Computed values

PBEsol predicts that ordered W0.5Mo0.5Rh (I4/mmm, #139) has a lowest optical phonon at the zone centre (negative if imaginary) of 142.2 cm⁻¹, a resistivity from phonons at 300 K (in the basal plane) of 6.627 μΩ cm, a resistivity from phonons at 300 K (along c) of 6.546 μΩ cm, an electron-phonon coupling constant λ of 0.323 and an electrons' mean free path at 300 K of 13.63 nm.
r²SCAN predicts that RhSn2 (Fm-3m) (+2% biaxial strain in the (001) plane) has a lowest optical phonon at the zone centre (negative if imaginary) of 127.1 cm⁻¹.
r2SCAN+D3(BJ)-ATM predicts that Rb2Li2ThO4 (C2/m) (+2.25% biaxial strain in the (010) plane, other dimensions held) has a lowest optical phonon at the zone centre (negative if imaginary) of 39.38 cm⁻¹, a mean electronic relative permittivity of 3.181 and a long-wavelength refractive index (mean over directions) of 1.784.
MACE-MPA-0 (machine-learned potential) gives Al4P3Sb (P3m1) a lowest optical phonon at the zone centre (negative if imaginary) of 59.43 cm⁻¹.
PET-OMat-S (machine-learned potential) gives HgGa7 (Fm-3m, #225) a lowest optical phonon at the zone centre (negative if imaginary) of 24.69 cm⁻¹.
optB88-vdW gives Y2S2Te (P-3m1, #164) a lowest optical phonon at the zone centre (negative if imaginary) of 86.58 cm⁻¹.
HSE06 gives NbPd (Pmma, #51) a lowest optical phonon at the zone centre (negative if imaginary) of 45.30 cm⁻¹.
PET-OMat-S (machine-learned potential) gives SrMgCo2Si2 (P-3m1, #164) a lowest optical phonon at the zone centre (negative if imaginary) of 105.5 cm⁻¹.
PBEsol gives HgInI (F-43m) a lowest optical phonon at the zone centre (negative if imaginary) of 39.82 cm⁻¹, a mean electronic relative permittivity of 9.268, a long-wavelength refractive index (mean over directions) of 3.044 and a birefringence (extraordinary less ordinary index) of 0.000.
Stillinger-Weber (force field) predicts that ordered CdS0.625Te0.375 (P3m1, #156) has a lowest optical phonon at the zone centre (negative if imaginary) of 25.86 cm⁻¹.
PBEsol gives ordered InP0.25As0.25Sb0.5 (R3m, #160) a lowest optical phonon at the zone centre (negative if imaginary) of 27.86 cm⁻¹.
rev-vdW-DF2 gives Hf2Ge (I4/mcm, #140) a lowest optical phonon at the zone centre (negative if imaginary) of 82.53 cm⁻¹.
BLYP gives Rb3P (P63/mmc) a lowest optical phonon at the zone centre (negative if imaginary) of 37.01 cm⁻¹.
PBEsol predicts that δ-Pd2Al3 (at 1.5 GPa) has a lowest optical phonon at the zone centre (negative if imaginary) of 150.2 cm⁻¹.
HSE06 gives Cs4AuHCl2 (P2/m) (+1.5% uniaxial strain along [010], other dimensions held) a lowest optical phonon at the zone centre (negative if imaginary) of 24.10 cm⁻¹.
In the lab, unstrained CuAlO2 (R-3m) shows an electronic permittivity of 5.1 (single crystal, in the basal plane, fit to refractive-index dispersion from interference fringes). PBEsol predicts that 3R-CuAlO2 (+1.6% uniaxial strain along [11-20], other dimensions held) has a lowest optical phonon at the zone centre (negative if imaginary) of 155.2 cm⁻¹, a mean electronic relative permittivity of 5.684 and a long-wavelength refractive index (mean over directions) of 2.384.
r²SCAN gives LT-ZrMo2O8 (+2% uniaxial strain along [001]) a lowest optical phonon at the zone centre (negative if imaginary) of 33.32 cm⁻¹, a mean electronic relative permittivity of 3.443 and a long-wavelength refractive index (mean over directions) of 1.855.
PET-OMat-S (machine-learned potential) predicts that CrFe4 (I4/mmm) has a lowest optical phonon at the zone centre (negative if imaginary) of 161.1 cm⁻¹.
SevenNet-0 (machine-learned potential) predicts that CaAgCl3 (P-31m) (remark: doubtful: it relaxed to a cell whose proportions differ from the given one's by over 8%) has a lowest optical phonon at the zone centre (negative if imaginary) of 29.23 cm⁻¹.
PBEsol gives ordered In0.4Al0.6As0.6P0.4 (Imm2, #44) (at 2 GPa) a lowest optical phonon at the zone centre (negative if imaginary) of 50.15 cm⁻¹.
HSE06 gives Al4GeHfO10 (Amm2, #38) a lowest optical phonon at the zone centre (negative if imaginary) of 97.16 cm⁻¹.
PBEsol gives SrCa3O4 (Pm-3m) (+3% biaxial strain in the (001) plane) a lowest optical phonon at the zone centre (negative if imaginary) of 106.6 cm⁻¹, a mean electronic relative permittivity of 3.857, a long-wavelength refractive index (mean over directions) of 1.964 and a birefringence (extraordinary less ordinary index) of 0.009.
PBEsol predicts that ordered Cd0.25Zn0.75S0.5Se0.5 (Cmm2, #35) has a lowest optical phonon at the zone centre (negative if imaginary) of 58.58 cm⁻¹.
PET-OMat-S (machine-learned potential) gives CaTiPt2Ge (I-4m2, #119) a lowest optical phonon at the zone centre (negative if imaginary) of 87.66 cm⁻¹.
r2SCAN+D3(BJ)-ATM gives Ca3PF3 (P2_1/m, #11) a lowest optical phonon at the zone centre (negative if imaginary) of -99.20 cm⁻¹.
r²SCAN gives ZnVO3 (Cmcm, #63) a lowest optical phonon at the zone centre (negative if imaginary) of 80.98 cm⁻¹.
PET-OMat-S (machine-learned potential) predicts that W2MnRu (Fm-3m, #225) has a lowest optical phonon at the zone centre (negative if imaginary) of 64.72 cm⁻¹.
r²SCAN gives Ba2MgCd3Ge4 (C222) (-1% biaxial strain in the (001) plane) a lowest optical phonon at the zone centre (negative if imaginary) of 40.07 cm⁻¹.
MACE-MPA-0 (machine-learned potential) predicts that Y2Ag2Ga (Cmmm, #65) (on the lattice of Y2Cu2Ga) has a lowest optical phonon at the zone centre (negative if imaginary) of 56.69 cm⁻¹.
PBEsol predicts that wurtzite ZnO (P63mc) (+1.6% biaxial strain in the (11-20) plane) has a lowest optical phonon at the zone centre (negative if imaginary) of 87.07 cm⁻¹.
MACE-MPA-0 (machine-learned potential) predicts that Hf3VCN2 (I4mm, #107) has a lowest optical phonon at the zone centre (negative if imaginary) of 123.4 cm⁻¹.
PET-OMat-S (machine-learned potential) predicts that HfPtNiCu (F-43m) has a lowest optical phonon at the zone centre (negative if imaginary) of 114.1 cm⁻¹.